GFN1-xTB (tight binding) run on WMoS4, nanosheet, +1.5% uniaxial strain in its plane, at right angles to a shortest lattice vector, other dimensions held finished: ΔE vs. the undeformed cell = 2.592 meV per atom, uniaxial stress (tension positive) = 1.701 N/m
SevenNet-l3i5+D3(BJ) (machine-learned potential) run on LiCd5O3F5 in R3m, rhombohedral, +1% biaxial strain in the (0001) plane, other dimensions held finished: ΔE vs. the undeformed cell = 1.535 meV per atom, average of the two in-plane principal stresses (tension taken as positive) = 1.567 GPa
GGA-PBEsol run on orthorhombic BaBr2 in Pnma, orthorhombic finished: volume = 33 Å3/atom [measured: volume 33.90 Å³/atom (diffraction)]
GGA-PBEsol run on Ti8CN7 in Cmmm finished: electronic DOS in a window of about ±0.4 eV centered on the Fermi energy = 0.388 states/eV per atom